formula & space group & theory & remark & result & measured \\
\hline
Al$_{4}$CaCu$_{3}$O$_{12}$ & Im$\bar{3}$ & r²SCAN & - & largest atomic magnetic moment 0.08 Bohr magnetons; J$_{s}$ 0.06 T; abs((N_↑ − N_↓)/(N_↑ + N_↓)) at E$_{F}$ 83 %; energy gain of the FM state over the most stable alternative spin configuration 5 meV per magnetic atom & - \\
MnMoO$_{6}$Te & P2$_{1}$2$_{1}$2 & r2SCAN+U+rVV10 & - & largest atomic magnetic moment 4.20 Bohr magnetons; J$_{s}$ 0.00 T; energy gain of the FM state over the most stable alternative spin configuration -10 meV per magnetic atom & - \\
Ac$_{2}$FeGaO$_{6}$ & R32 & r²SCAN & - & largest atomic magnetic moment 3.83 Bohr magnetons; J$_{s}$ 0.00 T; energy gain of the FM state over the most stable alternative spin configuration -191 meV per magnetic atom & - \\
MgCoGa2 & P21/c & r²SCAN & the magnetic order is undecided & largest atomic magnetic moment 0.18 Bohr magnetons; J$_{s}$ 0.00 T; abs((N_↑ − N_↓)/(N_↑ + N_↓)) at E$_{F}$ 0.00 %; energy gain of the FM state over the most stable alternative spin configuration 0.0 meV per magnetic atom & - \\
CeNi2O4 & P4/nmm & r2SCAN+U & - & largest atomic magnetic moment 1.65 Bohr magnetons; J$_{s}$ 0.00 T; energy gain of the FM state over the most stable alternative spin configuration -59 meV per magnetic atom & - \\
BaCuF$_{6}$Li & P312 & r2SCAN+U & the magnetic order is undecided & largest atomic magnetic moment 1.23 Bohr magnetons; J$_{s}$ 0.00 T; energy gain of the FM state over the most stable alternative spin configuration 0.0 meV per magnetic atom & - \\
IrO$_{3}$ & Im$\bar{3}$ & r²SCAN & - & largest atomic magnetic moment 0.56 Bohr magnetons; J$_{s}$ 0.41 T; abs((N_↑ − N_↓)/(N_↑ + N_↓)) at E$_{F}$ 4 %; energy gain of the FM state over the most stable alternative spin configuration 23 meV per magnetic atom & - \\
Co$_{2}$GaTa & Fm$\bar{3}$m & r²SCAN & - & largest atomic magnetic moment 1.16 Bohr magnetons; J$_{s}$ 0.45 T; abs((N_↑ − N_↓)/(N_↑ + N_↓)) at E$_{F}$ 100 %; energy gain of the FM state over the most stable alternative spin configuration 130 meV per magnetic atom & - \\
Al$_{3}$MgScV$_{2}$ & P$\bar{6}$m2 & r²SCAN & - & largest atomic magnetic moment 1.86 Bohr magnetons; J$_{s}$ 0.00 T; abs((N_↑ − N_↓)/(N_↑ + N_↓)) at E$_{F}$ 0.00 %; energy gain of the FM state over the most stable alternative spin configuration -192.7 meV per magnetic atom & - \\
Gd$_{3}$OZn & Pm$\bar{3}$m & r2SCAN+rVV10 & - & largest atomic magnetic moment 7.03 Bohr magnetons; J$_{s}$ 0.00 T; abs((N_↑ − N_↓)/(N_↑ + N_↓)) at E$_{F}$ 0.00 %; energy gain of the FM state over the most stable alternative spin configuration -15 meV per magnetic atom & - \\
layered LiCrO2 & R-3m & r²SCAN & - & largest atomic magnetic moment 2.37 Bohr magnetons; J$_{s}$ 0.00 T; energy gain of the FM state over the most stable alternative spin configuration -65.4 meV per magnetic atom & ordered moment 2.68 μB (for Cr, give or take 0.13) \\
Gd$_{3}$NO$_{5}$Zr & Cmc2$_{1}$ & HSE & - & largest atomic magnetic moment 6.87 Bohr magnetons; J$_{s}$ 0.00 T; energy gain of the FM state over the most stable alternative spin configuration -3 meV per magnetic atom & - \\
FeNbSb & P$\bar{6}$2m & r²SCAN & - & largest atomic magnetic moment 2.56 Bohr magnetons; J$_{s}$ 0.00 T; abs((N_↑ − N_↓)/(N_↑ + N_↓)) at E$_{F}$ 0.00 %; energy gain of the FM state over the most stable alternative spin configuration -11 meV per magnetic atom & - \\
Al$_{3}$NiO$_{16}$V$_{4}$ & P$\bar{1}$ & r2SCAN+U & the magnetic order is undecided & largest atomic magnetic moment 1.00 Bohr magnetons & - \\
MnPtAl & P63/mmc & r²SCAN & - & largest atomic magnetic moment 3.96 Bohr magnetons; J$_{s}$ 1.05 T; abs((N_↑ − N_↓)/(N_↑ + N_↓)) at E$_{F}$ 1 %; energy gain of the FM state over the most stable alternative spin configuration 5 meV per magnetic atom & - \\
C$_{6}$Na$_{2}$Ni$_{2}$O$_{15}$ & R$\bar{3}$c & r2SCAN+U & the magnetic order is undecided & largest atomic magnetic moment 1.74 Bohr magnetons; J$_{s}$ 0.00 T; energy gain of the FM state over the most stable alternative spin configuration -1 meV per magnetic atom & - \\
Bi$_{4}$MoNi & P2$_{1}$2$_{1}$2 & r2SCAN+rVV10 & - & largest atomic magnetic moment 1.71 Bohr magnetons; J$_{s}$ 0.00 T; abs((N_↑ − N_↓)/(N_↑ + N_↓)) at E$_{F}$ 0.00 %; energy gain of the FM state over the most stable alternative spin configuration -28 meV per magnetic atom & - \\
B$_{2}$Mn$_{5}$Si & I4/mcm & r²SCAN & - & largest atomic magnetic moment 2.39 Bohr magnetons; J$_{s}$ 1.39 T; abs((N_↑ − N_↓)/(N_↑ + N_↓)) at E$_{F}$ 45 %; energy gain of the FM state over the most stable alternative spin configuration 56 meV per magnetic atom & saturation moment per atom 0.7664 μB (polycrystal, 5 K, SQUID magnetometry) \\
CoFeGa$_{6}$ & Cmmm & GGA-PBEsol & - & largest atomic magnetic moment 0.36 Bohr magnetons; J$_{s}$ 0.06 T; abs((N_↑ − N_↓)/(N_↑ + N_↓)) at E$_{F}$ 9 %; energy gain of the FM state over the most stable alternative spin configuration 7 meV per magnetic atom & - \\
NiO$_{4}$V & C2/c & r2SCAN+U & the magnetic order is undecided & largest atomic magnetic moment 1.07 Bohr magnetons; J$_{s}$ 0.17 T; energy gain of the FM state over the most stable alternative spin configuration 1 meV per magnetic atom & - \\
B$_{4}$Fe$_{4}$K & P4$_{2}$/n & r²SCAN & - & largest atomic magnetic moment 1.86 Bohr magnetons; J$_{s}$ 0.00 T; abs((N_↑ − N_↓)/(N_↑ + N_↓)) at E$_{F}$ 0.00 %; energy gain of the FM state over the most stable alternative spin configuration -38 meV per magnetic atom & - \\
Ir$_{24}$Ni$_{11}$Sb & Pmmm & r²SCAN & the magnetic order is undecided & largest atomic magnetic moment 0.29 Bohr magnetons; J$_{s}$ 0.03 T; abs((N_↑ − N_↓)/(N_↑ + N_↓)) at E$_{F}$ 0.00 % & - \\
Ca$_{10}$Cr$_{9}$NiO$_{40}$ & C2 & r2SCAN+U & the magnetic order is undecided & largest atomic magnetic moment 1.83 Bohr magnetons; J$_{s}$ 0.06 T; energy gain of the FM state over the most stable alternative spin configuration 0.0 meV per magnetic atom & - \\
NiPt$_{2}$ & P6$_{3}$/mmc & r²SCAN & - & largest atomic magnetic moment 1.16 Bohr magnetons; J$_{s}$ 0.00 T; abs((N_↑ − N_↓)/(N_↑ + N_↓)) at E$_{F}$ 0.00 %; energy gain of the FM state over the most stable alternative spin configuration -12 meV per magnetic atom & - \\